## caesium hexafluoronickelate(IV) (Cs2NiF6) (Fm-3m, #225)
self-consistent phonons (a learned potential corrected by PBEsol, on DFT's structure as the potential relaxed it when warm) results
average atomic volume at 300 K calculated within SCPH on a PBEsol-corrected potential: 20.22 Å³ per atom
σ^A(300 K) from SCPH with the geometry optimized by a PBEsol-corrected ML potential: 0.25

## cesium hexachloroselenate(IV) (Cs2SeCl6) (Fm-3m, #225)
self-consistent phonons (a learned potential corrected by PBEsol, on DFT's structure as the potential relaxed it when warm) results
average atomic volume at 300 K calculated within SCPH on a PBEsol-corrected potential: 31.78 Å³ per atom
σ^A(300 K) from SCPH with the geometry optimized by a PBEsol-corrected ML potential: 0.29
measured: volume 30.00 Å³/atom (diffraction)